| Formula | Symmetry | System | Functional | Remark | Calculated VBM–CBM gap [eV] | experiment |
|---|---|---|---|---|---|---|
| In5P2As3 | Imm2 | +1.5% biaxial strain in the (010) plane, other dimensions held | HSE06 | - | 0.52 | In5P2As3 (alloy, F-43m): band gap 0.79 eV (film, 77 K, photoluminescence) |
| Sr2GeTiO6 | P-3m1 | - | HSE03 | - | 3.90 | - |
| AlBNAs | R3m | -0.75% biaxial strain in the (0001) plane | HSE06@PBE | - | 0.85 | - |
| trigonal Te | P3121 | +0.8% biaxial strain in the (0001) plane | HSE06+SOC | doubtful: the step to a band edge, which was taken from another method's bands, may not hold here | 0.25 | unstrained Te (P3121): band gap 0.33 eV (0 K, direct) |
| delafossite AgTaN2 | R-3m | +1% biaxial strain in the (11-20) plane | LDA | - | 0.64 | - |
| AuIn4 | Ccce | +1.5% shear strain between [001] and [010] | r2SCAN | - | 0.00 | - |
| Ga2Al2PAs3 | Cm | - | PBE+D4 | - | 1.03 | - |
| matlockite-type BaFCl | P4/nmm | - | HSE06@PBE | - | 6.87 | - |